Computed values

Compound & Symmetry & Case & experiment & Method & Remark & Calculated band gap [eV] \\
\hline
BaAlSiH & P3m1, No. 156 & -1.6% uniaxial strain along [0001] & - & PBE0@PBE & - & 1.68 \\
GaAl2P3 & I-4m2 & - & - & HSE06@PBE & - & 2.27 \\
RbLaS2 & R-3m & on the lattice of KLaS2 & RbLaS2 (R-3m): band gap 3.84 eV (doped, band edge in photoluminescence excitation) & HSE06 & - & 3.26 \\
Li4ClF3 & Pm-3m & - & - & PBEsol & - & 7.43 \\
cubic perovskite potassium vanadium trifluoride & - & - & - & RPBE & not the ground state & 0.88 \\
silver indium ditelluride chalcopyrite & - & - & band gap 0.96 eV & HSE06@PBE & - & 0.88 \\
hcp titanium & - & +1.5% biaxial strain in the (0001) plane & unstrained Ti (P63/mmc): band gap 0 eV (a metal, no gap) & PW91 & - & 0.00 \\
LuCuS2 & P3m1, No. 156 & on the lattice of ScCuS2 & - & HSE06 & - & 2.05 \\